First-principles data

When InSbS₄ (P2/m) is calculated with HSE06+D3, the lattice constant a is 6.033 Å, the lattice constant b is 3.648 Å, the lattice constant c is 6.365 Å, the density is 4.325 g/cm³, the mean distance to the nearest neighbour is 2.516 Å and the β of the conventional cell is 89.97 °. We ran DFT (r2SCAN) on ScHfTaO6 (P42nm) and found that its lattice constant a is 4.789 Å, its lattice constant c is 9.481 Å, its density is 7.643 g/cm³ and its mean distance to the nearest neighbour is 2.013 Å. When Cd5STe4 (R3m) is calculated with hybrid DFT (HSE06), the lattice constant a is 4.546 Å, the lattice constant c is 55.73 Å, the density is 5.515 g/cm³, the mean distance to the nearest neighbour is 2.750 Å, the shortest distance from Cd to its first shell of neighbours is 2.548 Å and the longest distance from Cd to its first shell of neighbours is 2.838 Å. We ran r2SCAN+D3(BJ) on Sb₂SSeTe (P2₁/m) (+2% (010) biaxial strain) and found that its lattice constant a is 7.245 Å, its lattice constant b is 4.050 Å, its lattice constant c is 10.54 Å, its density is 5.353 g/cm³, its mean distance to the nearest neighbour is 2.688 Å and its shortest distance from Sb to its first shell of neighbours is 2.509 Å. We ran hybrid DFT (HSE06) on CuLaMgP₂ (Cm) and found that its lattice constant a is 7.208 Å, its lattice constant b is 4.163 Å, its lattice constant c is 6.900 Å, its density is 4.631 g/cm³, its mean distance to the nearest neighbour is 2.589 Å and its mean distance from Cu to its 4 nearest neighbours is 2.542 Å. We ran r2SCAN+D3(BJ) on Tl₂O₂ClI (Pmm2) and found that its lattice constant a is 3.839 Å, its lattice constant b is 4.162 Å, its lattice constant c is 8.859 Å, its density is 7.076 g/cm³, its mean distance to the nearest neighbour is 2.401 Å and its mean distance from Cl to its 2 nearest neighbours is 2.652 Å. We ran DFT (r2SCAN) on InCu₅ (C2/m) (+1.5% (001) biaxial strain) and found that its lattice constant a is 4.625 Å, its lattice constant b is 8.148 Å, its lattice constant c is 4.471 Å, its density is 9.007 g/cm³, its mean distance to the nearest neighbour is 2.577 Å and its shortest distance from Cu to its first shell of neighbours is 2.555 Å. We ran DFT (r2SCAN) on Ga₅InAs₃Sb₃ (P3m1) and found that its lattice constant a is 4.232 Å, its lattice constant c is 20.71 Å, its density is 5.445 g/cm³, its mean distance to the nearest neighbour is 2.551 Å, its shortest distance from In to its first shell of neighbours is 2.617 Å and its longest distance from In to its first shell of neighbours is 2.646 Å. We ran DFT (r2SCAN) on AlScN₂ (P4/mmm) (+0.8% (001) biaxial strain) and found that its lattice constant a is 3.074 Å, its lattice constant c is 4.301 Å, its density is 4.084 g/cm³, its mean distance to the nearest neighbour is 2.151 Å, its shortest distance from N to its first shell of neighbours is 2.151 Å and its longest distance from N to its first shell of neighbours is 2.174 Å. We ran hybrid DFT (HSE06) on Ga₁₂Ru₃Fe (Amm2) (+3.6% (001) biaxial strain) and found that its lattice constant a is 6.884 Å, its lattice constant b is 9.361 Å, its lattice constant c is 8.894 Å, its density is 6.929 g/cm³, its mean distance to the nearest neighbour is 2.451 Å and its shortest distance from Ru to its first shell of neighbours is 2.381 Å. We ran DFT (r2SCAN) on Ac₂NOBr (I4̄m2) and found that its lattice constant a is 4.276 Å, its lattice constant c is 13.83 Å, its density is 7.410 g/cm³, its mean distance to the nearest neighbour is 2.713 Å and its mean distance from Br to its 22 nearest neighbours is 4.052 Å. When GaS (gallium(II) sulfide) (R3̄m) is calculated with r2SCAN+D3(BJ), the lattice constant a is 3.586 Å, the lattice constant c is 23.18 Å, the density is 3.929 g/cm³, the mean distance to the nearest neighbour is 2.329 Å, the shortest distance from S to its first shell of neighbours is 2.329 Å and the longest distance from S to its first shell of neighbours is 2.329 Å. When it is measured, a = 3.605, c = 23.45 Å (3-layer polytype, powder X-ray diffraction). When GaS (hexagonal (lamellar), P63/mmc) is measured, the density is 3.86 g/cm³. We ran DFT (r2SCAN) on YCu2Si2 (I4/mmm) and found that its lattice constant a is 3.961 Å, its lattice constant c is 9.928 Å, its density is 5.803 g/cm³ and its mean distance to the nearest neighbour is 2.496 Å. When AlSc₄Mg₃ (P4/mmm) is calculated with DFT (r2SCAN), the lattice constant a is 3.524 Å, the lattice constant c is 14.28 Å, the density is 2.619 g/cm³ and the mean distance to the nearest neighbour is 3.050 Å. When Pt6SiGe3 (C2/m) (+1.6% uniaxial strain along [100]) is calculated with DFT (r2SCAN), the lattice constant a is 12.50 Å, the lattice constant b is 3.351 Å, the lattice constant c is 7.596 Å, the density is 14.79 g/cm³, the mean distance to the nearest neighbour is 2.550 Å and the shortest distance from Ge to its first shell of neighbours is 2.550 Å. We ran DFT (PBEsol) on AgInSb (Ima2) (remark: doubtful: the k-mesh, or the interpolation on it, may be too coarse) and found that its lattice constant a is 5.830 Å, its lattice constant b is 6.841 Å and its lattice constant c is 6.851 Å.